Calculated properties

[HSE06] Sc2GaN3 (space group I4/mmm): theoretical smallest direct gap = 1.560 eV
[LDA] chlorargyrite (AgCl), (001) face, 16.8 Å thick: theoretical smallest direct gap = 1.919 eV; vs experiment: bulk AgCl (Fm-3m): smallest direct gap = 5.1 eV (roughly, at an unstated temperature, from the absorption edge)
[HSE06@PBE] WS2 (space group P63/mmc): theoretical smallest direct gap = 2.362 eV; vs experiment: smallest direct gap = 2.0 eV (300 K, A exciton transition energy, exciton binding not added)
[r2SCAN+D4] monoclinic Cd2ZnS3 (space group C2): theoretical smallest direct gap = 1.793 eV
[HSE06@PBE] trigonal InGaS2 (space group P-3m1), 2D sheet, thickness of 3 layers: theoretical smallest direct gap = 2.065 eV
[r2SCAN] InGaAs2 (space group Pmn21), (100) surface, 4.1 Å film: theoretical smallest direct gap = 2.066 eV; vs experiment: Ga0.5In0.5As (alloy, F-43m): band gap = 0.72 eV (polycrystal, 300 K, direct, n = 5e16 to 2.5e18 cm-3, photoconductivity)
[PBEsol] monoclinic GeSiO4 (space group P21): theoretical smallest direct gap = 4.440 eV
[PBE0@PBE] BC8 C (001) surface, H-terminated 4.5 Å slab: theoretical smallest direct gap = 4.408 eV; vs experiment: bulk C (Fd-3m): smallest direct gap = 7.3 eV (ultraviolet reflectance with Kramers-Kronig analysis)
[rev-vdW-DF2] rhombohedral BiSbSe3 (space group R3m), 2D sheet, thickness of 3 layers: theoretical smallest direct gap = 0.278 eV
[HSE06@PBE] monoclinic HfPtS2Se2 (space group Pm): theoretical smallest direct gap = 1.409 eV
[PBE+D4] InSe (space group R3m), sheet, 3 layers: theoretical smallest direct gap = 0.818 eV; vs experiment: bulk InSe (rhombohedral, R3m): smallest direct gap = 1.35 eV
[PBEsol+D3(BJ)] As2Sb2SeTe5 (space group Pm), sheet, 1 layer: theoretical smallest direct gap = 0.717 eV
[HSEsol] monoclinic WMoSe4 (space group C2/m), 2D sheet, thickness of 2 layers: theoretical smallest direct gap = 1.871 eV; vs experiment: bulk WMoSe4 (alloy, P63/mmc): smallest direct gap = 1.56 eV (optical absorption at room temperature)
[rev-vdW-DF2] HfZrS4 (space group C2/m), sheet, 1 layer: theoretical smallest direct gap = 1.119 eV
[PW91] wurtzite GaAs (11-20) surface (space group P63mc), 6.0 Å thick: theoretical smallest direct gap = 1.369 eV; vs experiment: bulk GaAs (sphalerite, F-43m): band gap = 1.43 eV (at Γ)
[PBEsol] vacancy-ordered double perovskite Cs2SnBr6 (111) surface (space group Fm-3m), 12.5 Å thick: theoretical smallest direct gap = 1.536 eV